crystal  space group  case  experiment  functional  remark  result
MgZn5O6  P3m1  +2% biaxial strain in the (0001) plane  -  rigid-ion Morse (force field)  -  strain energy 4.466 meV/atom; mean in-plane stress σ∥ (positive = tensile) 2.813 GPa
sodium manganese dioxide  P1̄  -1% biaxial strain parallel to (001)  -  DFT (PBEsol)  -  maximum first-shell bond length around sodium 2.394 Å; out-of-plane strain normal to (001) 0.557 %
La3Ta2N3O4  I-4m2  -0.75% uniaxial strain along [110]  -  DFT (r2SCAN)  -  a-axis lattice constant 4.035 Å; cell length c 20.78 Å; density 8.682 g/cc; mean nearest-neighbour distance 2.172 Å; minimum first-shell distance around O 2.024 Å; maximum first-shell bond length around oxygen 2.327 Å
HfO2  Pca21  +0.8% biaxial strain in the (010) plane  unstrained HfO2 (P21/c): highest zone-centre phonon 773 cm⁻¹ (Raman scattering)  DFT (PBEsol)  without LO-TO splitting  highest phonon wavenumber at q = 0 (without LO–TO splitting) 734 cm^-1
CaO₆PbTiZr  F4̄3m  -  -  DFT (LDA)  -  calculated E_gap 2.42 eV
iron(II) chloride  C2/m  keeping the MnCl₂ lattice  unstrained FeCl2 (R-3m): ordered moment 4.2 μB (for Fe, 4.2 K)  PBE+D2  -  maximum local spin moment 3.464 μ_B
chromium trifluoride  R3̄c  +3.6% (0001) biaxial strain, out-of-plane dimension fixed  unstrained CrF3 (R-3c): ordered moment 3 μB (for Cr, 4.2 K)  DFT (PBE)  -  maximum local spin moment 2.833 μ_B
Ba₂O₆PbSn  Fm3̄m  -  -  DFT (r2SCAN)  -  average volume per atom 15.0 A^3/atom
inverse perovskite AlNSc₃  -  -  -  revTPSS  -  N(E) within ~0.2 eV of EF 0.439 states/eV per atom
Ga₄O  P4̄3m  -  -  DFT (LDA)  -  E_form -0.32 eV/atom
BrCsGeI₂  P4/mmm  -  -  DFT (PBEsol)  -  average volume per atom 37.8 A^3/atom
Al₃CuPd₃Pt  P4mm  -3.6% biaxial strain parallel to (100)  -  SevenNet-0 (machine-learned potential)  -  average volume per atom 14.3 A^3/atom